DFT results

vanadium dioxide (Fd3̄m) by r²SCAN → mean density of states in a window of roughly ±0.4 eV centred on EF 0.546 states/eV per atom, spin polarization around the Fermi energy 87.53 %, single-crystal elastic constant C11 115.9 GPa, single-crystal elastic constant C12 118.2 GPa, single-crystal elastic constant C44 24.27 GPa, maximum site-projected spin moment 1.030 Bohr magnetons
ZrSi (Fm-3m), on the lattice of ZrAs by LDA → incompressibility 112 GPa
CaF₄Pb (R3̄m) by PBEsol → electron band mass 0.58 m0
ordered Ge₀.₁₂₅Si₀.₈₇₅ (Amm2), under 1.5 GPa pressure by PET-OMAD-S (machine-learned potential) → volume per atom 20.0 Å³/atom
Cl₂LaN₂Sb (Pmm2), keeping the LaSbN₂Br₂ lattice by PBE+D4 (remark: doubtful: the average over energy may be far from the value at the Fermi level itself, and can even change the other way) → mean density of states in a window of roughly ±0.2 eV centred on EF 0.316 states/eV per atom
3C-aluminum nitride by SCAN → volume per atom 10.4 Å³/atom; vs measured: AlN (P63mc): volume = 10.43 Å³/atom (diffraction)
In₃O₆Sc (Cm) by r²SCAN → calculated Eg^dir 2.596 eV
Au₃Pd₃Sn₂ (R3̄m) by r²SCAN → mean density of states in a window of roughly ±0.2 eV centred on EF 0.346 states/eV per atom
In₄SSeTe₂ (I4̄m2), under biaxial strain of +4.5% in the (001) plane, other dimensions fixed by PBEsol → mean nearest-neighbour (NN) spacing 2.866 Å, minimum first-shell distance around Te 3.074 Å, longest Te bond length in the first coordination shell 3.174 Å
ordered Mg₀.₅Zn₀.₅O (R3m) by revPBE+D3 → volume per atom 12.4 Å³/atom
Cl₂P₂TaY (P6̄m2) by r2SCAN+D3(BJ) → heat of formation -0.41 eV per atom
Ba₂NbO₆Ti (P4/mmm) by MACE-MPA-0 (machine-learned potential) → lowest zone-center optical phonon frequency (negative if imaginary) -98.88 1/cm